## CrHfTi (No. 74)
MACE-MPA-0 (machine-learned potential) results
Hill shear modulus: 45.10 GPa
Young's modulus (Voigt–Reuss–Hill average): 122.0 GPa
VRH Poisson's ratio: 0.352
longitudinal wave velocity of the polycrystalline aggregate: 4.629 km s⁻¹
transverse elastic wave velocity in the polycrystal: 2.211 km s⁻¹
Debye temperature from elastic wave velocities: 289.6 K

## barium titanium selenide (BaTiSe3) (No. 140)
PET-MAD-S 1.6 (machine-learned potential) results
lowest Γ-point phonon frequency excluding acoustic modes (imaginary reported as negative): -126.8 cm⁻¹

## Bi2InAu2 (No. 194), 4 GPa
r2SCAN results
volume change: -4.673 %

## trimagnesium dinitride (Mg3N2) (No. 164), (11-20)-plane biaxial strain: +3%, cell clamped out of plane
r2SCAN results
hole effective mass (harmonic mean over directions): 0.436 m0
strain-induced change in total energy: 16.05 meV per atom
average in-plane stress (σxx + σyy)/2 (tensile > 0): 7.040 GPa

## SnCdCu2S3Se (No. 9)
r2SCAN results
formation enthalpy: -0.4 eV/atom

## ordered MgS0.25Se0.5Te0.25 (No. 5)
BLYP results
median energy of optical transitions: 5.735 eV
relative energy E_rel (reference: I-42m ordering): 5.205 meV per atom

## Zn2Cd3MgSe6 (No. 156)
PBEsol results
elastic constant C13: 38.38 GPa
elastic constant C33: 96.82 GPa
elastic constant C44: 14.31 GPa
VRH Poisson's ratio: 0.357
longitudinal wave velocity of the polycrystalline aggregate: 3.865 km s⁻¹
transverse elastic wave velocity in the polycrystal: 1.825 km s⁻¹

## Rh2Ru2WNb (No. 44)
r2SCAN results
volume per atom: 15 Å^3/atom

## BiMg5Ga2 (No. 139), biaxial ε∥ = +0.8%, (001) plane
r2SCAN results
strain along the (001) plane normal: -0.670 %

## Ti4O5 (No. 87), +1% uniaxial strain parallel to [001]
PET-OMAD-S (machine-learned potential) results
volume per atom: 10 Å^3/atom

## plutonium monosilicide (PuSi) (No. 225)
GAM results
remark: not the ground state
volume per atom: 25 Å^3/atom
observed: PuSi (Pnma): volume 21.85 Å³/atom (diffraction)

## TaCo6Ti5 (Cmmm)
r2SCAN results
net magnetic moment μ: 0.5 Bohr magnetons per atom

## In3Cu2Ti3 (No. 189)
PBEsol results
lattice parameter a: 7.133 Å
cell parameter along the c axis: 3.059 Å
D_calc: 7.578 g/cm³
nearest-neighbor distance averaged over all atoms: 2.688 Å
minimum first-shell distance around Ti: 2.646 Å
longest Ti bond length in the first coordination shell: 3.059 Å

## NTe (No. 63), P21/c before relaxation
r2SCAN results
density of states within about 0.4 eV of the Fermi energy: 0.206 states/eV per atom

## Co4Fe4N (No. 139), shear strain of +3.6% between the [110] and [001] directions
LDA results
net magnetic moment μ: 1.7 Bohr magnetons per atom

## In3PAsSb (No. 6), -1.2% uniaxial strain parallel to [100]
PBEsol results
reflectance (589 nm): 40.56 %
n at 589 nm: 3.890
n at 193 nm: 0.869
extinction coefficient k at 193 nm: 2.230

## Ga4AuPt3Sr2 (No. 115)
LDA results
remark: doubtful: it includes the strain energy of another functional's geometry
formation enthalpy: -0.8 eV/atom

## Zn4Pd5Ta (No. 123)
MACE-MPA-0 (machine-learned potential) results
elastic constant C44: 82.06 GPa
VRH Poisson's ratio: 0.327
longitudinal wave velocity of the polycrystalline aggregate: 4.490 km s⁻¹
transverse elastic wave velocity in the polycrystal: 2.275 km s⁻¹
Debye temperature from elastic wave velocities: 308.9 K

## BiInBa2O6 (No. 225)
mBJ results
calculated band gap: 0.8 eV

## FrAgCu2S2 (C2/m)
BEEF-vdW results
CBM effective mass: 0.64 m0

## Ca2SeF2 (No. 164)
PBEsol results
Hill shear modulus: 37.02 GPa
Young's modulus (Voigt–Reuss–Hill average): 93.38 GPa
elastic constant C11: 100.8 GPa
elastic constant C12: 37.18 GPa
elastic constant C13: 47.40 GPa

## GaMg (No. 12), +1.6% uniaxial strain parallel to [001]
BEEF-vdW results
density of states within about 0.2 eV of the Fermi energy: 0.402 states/eV per atom
average band velocity magnitude at EF: 10.42 10⁵ m/s

## Ir8Co (I4/mmm)
HSE06 results
volume per atom: 14 Å^3/atom

## ZnFeMnMo (No. 216)
PET-OMat-S (machine-learned potential) results
bulk modulus: 204 GPa